Calculated properties

Q: What does PBEsol give for KSc2CuO4 (C2/m)?
A: The d_min(Sc–first shell) is 1.986 angstrom and the longest Sc–X distance (X = first-shell neighbor) is 2.176 angstrom.

Q: What does PBEsol give for Ti2CoPtSi2 (P21/m)?
A: The cell parameter a is 6.186 angstrom, the b-axis length is 3.713 angstrom, the c-axis length is 7.091 angstrom, the crystallographic density D_x is 8.280 g/cm3, the mean nearest-neighbour (NN) spacing is 2.385 angstrom and the conventional unit-cell parameter β is 90.85 deg.

Q: What does RPBE give for Lu2HfSiO7 (Cm) (remark: doubtful)?
A: The directional harmonic mean hole mass ⟨1/m_h*⟩⁻¹ is 3.485 m0.

Task: estimate the GFN1-xTB (tight binding) result for Ga2AlAs3 (Imm2) (+0.8% [010] uniaxial strain).
Answer: average volume per atom 23.3 Å³/atom

Q: What does PBEsol give for PtCo3Si4 (Amm2) (ε_biax = +0.5% in the (010) plane)?
A: The longest Co–X distance (X = first-shell neighbor) is 2.896 angstrom and the out-of-plane strain ε_⊥ for the (010) orientation is -0.696 %.

Task: estimate the GW (G0W0@LDA) result for cubic SrHfO3 (Pm-3m).
Answer: calculated minimum direct band gap 6.108 eV
As measured, SrHfO3 (Pnma) has a band gap of 6.1 eV (film, spectroscopic ellipsometry).

Q: What does PBEsol give for HfNb2MoN4 (P2/m)?
A: The average volume per atom is 10.6 Å³/atom.

Q: What does PBE0@PBE give for Pb2LaNbO6 (Pmm2)?
A: The calculated minimum direct band gap is 3.839 eV.

Q: What does rev-vdW-DF2 give for ordered Sn0.25Ge0.75Te (Pm)?
A: The d_min(Te–first shell) is 2.765 angstrom and the longest Te–X distance (X = first-shell neighbor) is 3.308 angstrom.

Q: What does PET-OMat-S (machine-learned potential) give for cubic LaAlO3 (Pm-3m) (ε_biax = +1% in the (111) plane) (remark: without LO-TO splitting)?
A: The highest Γ-point phonon frequency is 630 cm⁻¹.

Q: What does PBE give for Sc8P3I3 (C2/m)?
A: The average volume per atom is 23.8 Å³/atom.

Task: estimate the PBE result for ordered Ga0.75Al0.25N (Cm) (ε_biax = +2% in the (100) plane).
Answer: average volume per atom 11.8 Å³/atom

Task: estimate the PBEsol result for InAl2B2N5 (R3m) (remark: doubtful).
Answer: average high-frequency dielectric constant 5.824 and long-wavelength refractive index n_∞ averaged over polarisation directions 2.413

Task: estimate the HSE06 result for ScAl3O6 (R3) (on the lattice of GaAl3O6).
Answer: calculated minimum direct band gap 7.530 eV

Q: What does PBE give for rutile FeF2 (P42/mnm) (under +3.38% shear between [110] and [001])?
A: The mean nearest-neighbour (NN) spacing is 1.995 angstrom, the d_min(F–first shell) is 1.995 angstrom and the longest F–X distance (X = first-shell neighbor) is 2.173 angstrom.

Q: What does PET-MAD-S 1.6 (machine-learned potential) give for ordered HgS0.5Se0.5 (R-3m)?
A: The elastic modulus C44 is 13.43 GPa, the Hill-averaged Poisson ratio is 0.392, the polycrystalline longitudinal sound velocity is 3.011 km/s, the v_t (polycrystal) is 1.272 km/s and the θ_D from the mean sound velocity is 151.5 K.

Q: What does CHGNet 0.3.0 (machine-learned potential) give for MgS (P63mc) (under 6 GPa pressure)?
A: The average volume per atom is 21.1 Å³/atom.
Measurements on MgS (Fm-3m) at ambient pressure find a volume of 17.61 Å³/atom (diffraction).

Q: What does PBE give for Pb2BiNbO6 (Amm2) (-2% [001] uniaxial strain)?
A: The average volume per atom is 17.9 Å³/atom.

Task: estimate the PBEsol result for MnFe2Ni3 (C2/m) (ε_biax = -1.5% in the (100) plane).
Answer: longest Fe–X distance (X = first-shell neighbor) 2.540 angstrom and out-of-plane strain ε_⊥ for the (100) orientation 1.443 %

Task: estimate the PBEsol result for EuGaAl3 (I-4m2).
Answer: formation energy per atom -0.33 eV/atom

Task: estimate the PBE+U result for TaNb2VO10 (Pm).
Answer: conduction-band effective mass 0.98 m0

Task: estimate the PBE result for Ga5P2Bi3 (Imm2) (-4.5% biaxial strain in the (100) plane, other dimensions held) (remark: doubtful: the k-mesh, or the interpolation on it, may be too coarse).
Answer: DOS within ~0.2 eV of E_F 0.061 states/eV per atom

Q: What does rev-vdW-DF2 give for WMo3Te8 (Imm2) (+0.5% uniaxial strain along [001])?
A: The calculated E_gap is 0.71 eV.

Q: What does HSEsol give for rocksalt NaI (-3% [111] uniaxial strain)?
A: The calculated minimum direct band gap is 4.538 eV.
In the lab, unstrained NaI (rock salt, Fm-3m) shows a band gap of 5.9 eV (mostly low-temperature values).